DFT results

| Formula | Space group | Case | experimental value | Functional | Volume [Å³/atom] |
|---|---|---|---|---|---|
| BiRhSe | P213 | - | - | GGA-PBEsol | 20.6 |
| BeSnF6 | P21/c | - | - | r²SCAN+rVV10 | 13.5 |
| titanium disulfide | No. 160 | spin-restricted | TiS2 (C2/m): volume = 39.12 Å³/atom (diffraction) | r²SCAN | 20.3 |
| lithium yttrium bromide | No. 12 | - | - | r²SCAN+rVV10 | 25.6 |
| Be4BN | No. 141 | - | - | r²SCAN | 7.1 |
| Ta7Ga | No. 200 | - | - | GGA-PBEsol | 17.4 |
| Tl4SnS3 | No. 140 | - | Tl4SnS3 (P4/ncc): volume = 27.26 Å³/atom (diffraction) | r²SCAN+rVV10 | 25.8 |
| Y3GeC | Pm-3m | - | - | r²SCAN+rVV10 | 22.1 |
| PbSn2As3 | C2/m | - | - | r²SCAN+rVV10 | 28.5 |
| CaSc2I6 | P312 | - | - | r²SCAN+rVV10 | 36.6 |
| dicobalt boride | No. 140 | - | volume = 8.85 Å³/atom (diffraction) | DFT-LDA | 8.1 |
| Bi2InTe4I | C2/m | - | - | r²SCAN | 35.8 |
| Na3BN2 | No. 12 | - | Na3BN2 (P21/c): volume = 13.87 Å³/atom (diffraction) | r²SCAN+rVV10 | 13.6 |
| CsTlF4 | No. 123 | - | - | r²SCAN | 21.6 |
| barium manganese arsenide | No. 139 | - | - | r²SCAN+rVV10 | 22.9 |
| TiMoB2O8 | No. 51 | spin-restricted | - | r²SCAN | 8.4 |